Computed values

rhombohedral Cr₂S₃ [R3̄] by hybrid DFT (HSE06) => calculated direct gap Eg^dir 1.40 eV [lab value: band gap 0.98 eV (powder, UV-Vis absorption)]
Mg4NiO5 [R-3m], temperature: 300 by Boltzmann equation in r2SCAN+U (remark: without scattering by spins) => r2SCAN+U direction-averaged lattice thermal conductivity κL at 300 K 24.0 W/(m·K), minimum over directions of the lattice thermal conductivity κl at 300 K from Boltzmann transport using r2SCAN with a Hubbard U correction 15.60 W/(m·K), κL,max/κL,min at 300 K from the r²SCAN+U phonon BTE 1.80
rhombohedral CaCdSe₂ [R3̄m] by r2SCAN+rVV10 => E_f -1.48 eV atom⁻¹
tetragonal CsN₃ by DFT (r2SCAN) => K0 18 GPa [lab value: bulk modulus 18 GPa (powder, 295 K, synchrotron XRD in a diamond anvil cell)]
Ag5Br2Cl4 [R-3m] by r2SCAN, for the best-conducting or the mean polarisation => energy of the lowest-lying plasmon mode for the most conducting or the mean polarization 1.29 eV
trigonal Mg₂SnS₂Cl₄ [P3̄m1] by hybrid DFT (HSE06) => calculated direct gap Eg^dir 2.79 eV, calculated fundamental gap including spin–orbit effects 2.49 eV
orthorhombic LiCuS₂ [Pnnm] by hybrid DFT (HSE06) => calculated direct gap Eg^dir 1.57 eV
hexagonal Pb₃Sn [P6₃/mmc] by r2SCAN+rVV10 => E_f 0.06 eV atom⁻¹
monoclinic LuZn₂Hf₂F₁₅ [P2/c] by PBE0 => calculated direct gap Eg^dir 9.38 eV, crystal density 4.47 g/cc, E_hull (compound itself excluded from the hull) 20 meV/atom
rhombohedral MgSi₂P₂Cl₂ [R3̄m] by hybrid DFT (HSE06) => calculated direct gap Eg^dir 3.04 eV
Sr2Hf3O8 [C2/m] by r2SCAN0 => calculated energy gap 7.11 eV
SiC [P6222], gap: HSE06, wavelength: 589, thickness: 500 by r2SCAN with independent particles and HSE06's gap, where absorption reaches 1 per μm (remark: by direct transitions alone, 2.38 eV above the indirect gap) => photon energy at which the absorption coefficient reaches 1 μm⁻¹ 4.02 eV
orthorhombic Zr₂Si₃ [Pmmn], (011) surface by DFT (r2SCAN) => work function φ 4.30 eV
cubic Sr₃TlGa₄Al₃Ge₁₆ [P4̄3n] by DFT (r2SCAN) => calculated energy gap 0.18 eV
monoclinic Na₄Pd₂O [C2/c], (010) surface by DFT-PBEsol => work function φ 2.31 eV
olivine-type Mn2SiS4 [Pnma] by DFT (r2SCAN) => largest atomic magnetic moment 4.34 Bohr magnetons, saturation magnetic polarisation Js 0.00 T, energy advantage of parallel spin alignment over the best alternative arrangement -65 meV per magnetic atom
tetragonal V₂Mo₃H [I4̄m2], (001) surface by DFT (r2SCAN) => surface energy per unit area 2.81 J m⁻²
triclinic Hg₃ZnGa₂S₂Cl₆ [P1] by a learned potential, on a structure that the potential relaxed and DFT didn't => V_MLIP (MLIP-relaxed geometry, not DFT-relaxed) 25.62 Å³/atom, MLFF formation energy E_form of the MLFF-optimised structure without DFT re-optimisation -0.960 eV atom⁻¹, ΔE_MLIP vs. competing phases (MLIP-relaxed, not DFT-relaxed) 29 meV/atom
trigonal SrZr₂N₃ [P3̄m1] by r2SCAN+rVV10 => width of the transparency window above the lowest plasmon 0.00 eV, width of the hyperbolic energy window 0.00 eV, CIELAB chroma 26, CIE 1976 lightness (L*) 40, red–green coordinate a* 10, color coordinate b* -25
Sc2MgB6 [Pbam] by DFT (r2SCAN) => G 165 GPa, elastic modulus (E) 378 GPa
tetragonal TaZn₂Al [P4/mmm], spin-orbit: if heavy by the Boltzmann equation for a metal (on r2SCAN's electron-phonon coupling, with PBEsol's spin-orbit correction) => ρph(300 K) from r2SCAN with any SOC correction 7.18 μΩ cm, lowest principal value of ρe-ph at 300 K from r2SCAN with any correction for spin-orbit interaction 6.93 μΩ cm, ρ_max/ρ_min over directions (r2SCAN, SOC-corrected where applicable) 1.12, r2SCAN electron mean free path at 300 K, including any spin-orbit correction 24.4 nm, Drude relaxation time at 300 K (r2SCAN, with any spin-orbit correction) 25.4 fs, r2SCAN resistivity of a square wire of width 8 nm at 300 K, including any spin-orbit correction 27.5 μΩ cm
trigonal CsCu₃O₂ [P3̄m1], temperature: 900, bands: hse06, carriers: electrons, doping: 19 by perturbation theory (r2SCAN+U) => ion-clamped dielectric constant passed to AMSET 4.0
rhombohedral Be₁₀O₇N₂ [R3m], (011̄2) surface by DFT (r2SCAN) => surface energy per unit area 1.72 J m⁻²
CuGa2AsS2 [I-4m2] by DFT (r2SCAN) => K0 80 GPa
cubic ScHf₃C₄ [Pm3̄m] by linear response in r2SCAN => EPC constant λ calculated with r2SCAN 0.24
half-Heusler LiMgSb, (331) surface by r2SCAN+rVV10 => surface energy per unit area 0.65 J m⁻²
monoclinic HgZn₃Sb₈ [P2₁], (001) surface by r2SCAN+rVV10 => surface energy per unit area 0.37 J m⁻²
tetragonal IrGa₃ [P4₂/mnm] by DFT (r2SCAN) => E_f -0.38 eV atom⁻¹ [lab value: formation enthalpy -165 kJ/mol (298 K, direct synthesis calorimetry)]
cubic NdIrTe [F4̄3m] by r2SCAN+rVV10 => E_f -0.94 eV atom⁻¹
rhombohedral Ta₂V₄O₉ [R3̄c] by r2SCAN+U with independent particles and r2SCAN+U's gap, where absorption reaches 1 per μm => photon energy at which the absorption coefficient reaches 1 μm⁻¹ 1.48 eV
monoclinic LiMoF₄ [P2₁/c], temperature: 300 by r2SCAN+U+rVV10 => four-phonon contribution to the total scattering rate of heat-carrying phonons at 300 K (BTE, r2SCAN+U) 13.6 %, mean free path at which the normalized cumulative κph reaches 0.5 at 300 K in r²SCAN+U BTE calculations 6.1 nm
monoclinic CsBaGaSnTe₄ [P2₁/c] by r2SCAN+rVV10 => crystal density 5.14 g/cc, E_hull (compound itself excluded from the hull) 79 meV/atom, cohesion energy 3.41 eV atom⁻¹